Computed values

gamma-CuTi-type AgTi; WC; volume: 16.6 Å³/atom; vs measured: AgTi (P4/mmm): volume = 17.17 Å³/atom (diffraction)
monoclinic titanium niobium tantalum carbide TiNb₂TaC₄ [No. 10]; DFT (PBEsol); density of states within about 0.2 eV of the Fermi level: 0.349 states/eV per atom